First-principles data

crystal; space group; case; method; remark; result; observed
Pd8Ga2Ge; Immm; (001) face, 11.4 Å slab; r²SCAN+SOC; -; density of states within about 0.2 eV of the Fermi level 0.404 states/eV per atom; -
Zr3Sn; Cmcm; -; HSE06 hybrid DFT; -; density of states within about 0.2 eV of the Fermi level 0.563 states/eV per atom; -
Pt2PdB; Cmcm; (100) surface, 5.1 Å film; r2SCAN meta-GGA; -; "mean distance to the nearest neighbour 2.135 Å; distance between the film's outermost nuclei 4.108 Å; shortest distance between two atoms 2.058 Å"; -
MgHg2Te3; Imm2; (010) face, 13.8 Å slab; LAK; -; ionization potential 5.41 eV; -
Ni5Ga2Si; I4/mmm; neutral Si vacancy, 32-atom cell; BEEF-vdW; doubtful: the average over energy may be far from the value at the Fermi level itself, and can even change the other way; density of states within about 0.4 eV of the Fermi level 0.783 states/eV per atom; -
SnPtS3Se; C2/m; neutral Pt-on-Sn antisite (next to 4 S and 2 Se), 48-atom cell; HSE06 hybrid DFT; -; "mean outward shift of the defect site's first shell of neighbours -0.177 Å; largest shift of a host atom 0.187 Å"; -
Rb5H3Cl2; C2/m; (100) face, 12.5 Å slab; r2SCAN meta-GGA; -; ionization potential 3.62 eV; -
SrO2; Immm; (100) surface, 14.7 Å film; HISS; -; calculated smallest direct gap 4.124 eV; -
BaSrTi2Sn4O12; I4mm; -; HSE06 hybrid DFT; doubtful: it includes the strain energy of another functional's geometry; energy of mixing from BaTiSn2O6 and SrTiSn2O6 in the P4mm structure 1.453 meV/atom; -
LaNiO6At; P312; neutral O interstitial, 27-atom cell; HSE06 hybrid DFT; -; "calculated widest gap near the Fermi level 0.429 eV; calculated gap between filled and empty levels 0.429 eV; net spin moment of the cell 2 μB; largest spin moment on one atom 0.146 μB"; -
Ag3ZnIn3; P6_3/mmc; -; PET-OMAD-S (machine-learned potential); -; volume 19.7 Å³ per atom; -
CdZn5O6; Cm; -; r2SCAN meta-GGA; -; hole mass (harmonic mean over directions) 0.496 m_e; -
LaCu2GaSn; P4/nmm; (100) surface, 10.9 Å film; r²SCAN+SOC; doubtful: the cells may differ in a second way, such as a distortion that only some of them made, so their differences needn't come from the stated change; surface energy 1.25 J/m²; -
Pd3S; Cmcm; Cd atom occupying a Pd lattice site (10-fold site), 1 out of 24; vdW-DF-cx; -; density of states within about 0.4 eV of the Fermi level 0.544 states/eV per atom; -
LaYGa2Al2; P-3m1; -; OFR2; -; density of states within about 0.4 eV of the Fermi level 0.528 states/eV per atom; -
RhPdAs; P-62m; (10-10) face, 22.3 Å slab; DFT (PBEsol); -; surface energy 1.60 J/m²; -
LaAuAsH; P3m1; (11-20) face, 8.7 Å slab; PET-OMat-S (machine-learned potential); -; surface energy 0.63 J/m²; -
TiZr2TaSe8; P2/m; -; r²SCAN+D3(BJ)+SOC; -; volume 23.7 Å³ per atom; -
fergusonite LaNbO4; -; Ir atom occupying a Nb lattice site, 1 out of 4; r2SCAN meta-GGA; -; net spin moment of the cell 2 μB; -
Ba2ZnSe3; Pnma; neutral Se vacancy (site 3 of 3), 48-atom simulation cell; HSE06 hybrid DFT; -; "calculated widest gap near the Fermi level 1.525 eV; calculated gap between filled and empty levels 1.525 eV"; -
Hf2WTiO8; Imm2; (100) face, 10.0 Å slab; MS1; -; "density of states within about 0.2 eV of the Fermi level 0.226 states/eV per atom; spin polarisation near the Fermi level 99.76 %; largest spin moment on one atom 1.401 μB"; -
rhombohedral BaTiO3; -; -; r2SCAN meta-GGA; -; "lattice constant a 5.678 Å; lattice constant c 6.982 Å"; a = 5.656, c = 6.953 Å (diffraction)
VIn2AlO6; R3; -; r²SCAN+rVV10; -; calculated gap between filled and empty levels 0.646 eV; -
Ni3Cu2Al5; Cmmm; (100) face, 6.1 Å slab; r2SCAN meta-GGA; -; surface energy 1.53 J/m²; -